DFT results

| Compound | Symmetry | Case | Functional | Remark | Result | lab value |
|---|---|---|---|---|---|---|
| In3GaSe2S2 | P3m1 | -2% biaxial strain in the (0001) plane | HSE06@PBE | - | theoretical band gap 1.6 eV | - |
| Ca2LuTaO6 | P4/mmm | - | HSEsol | - | theoretical band gap 2.4 eV | - |
| Tl₂SnF₆ | P3̄m1 | - | CHGNet 0.3.0 (machine-learned potential) | - | volume 19 Å³/atom | - |
| WMo₃S₆Te₂ | Imm2 | +3% (010) biaxial strain | PET-OMAD-S+D3(BJ) (machine-learned potential) | - | energy relative to the unstrained cell 24.69 meV/atom; mean in-plane stress, positive in tension 6.776 GPa | - |
| LuInGa₂O₆ | P3̄m1 | using the ScInGa₂O₆ cell parameters | PBEsol | - | bulk modulus 215 GPa | - |
| L10 PtFe | - | - | PBEsol | not the ground state | density of states within about 0.4 eV of the Fermi level 1.072 states/eV per atom; largest spin moment on one atom 2.819 μB | ordered moment 2.8 μB (for Fe, by neutron diffraction, on a bulk sample) |
| Li₂PdSe₂ | Immm | - | PBE | - | formation energy -0.8 eV/atom | - |
| NaNbO3 | R3m | +1.5% biaxial strain in the (0001) plane | PW91 | - | energy relative to the unstrained cell 4.641 meV/atom; mean in-plane stress, positive in tension 3.811 GPa | - |
| Zn6PAs3 | R-3m | - | PBEsol | - | formation energy 0.1 eV/atom | - |
| RuSi₂ | Fm3̄m | - | PBE | - | lowest optical phonon at the zone centre (negative if imaginary) 248.3 cm⁻¹ | - |
| Al8P7As | Cm | +2% biaxial strain in the (010) plane | PET-OMAD-S (machine-learned potential) | - | volume 22 Å³/atom | - |
| Rb₃TaO₈ | I4̄2m | - | LDA | - | volume 15 Å³/atom | volume 16.76 Å³/atom (diffraction) |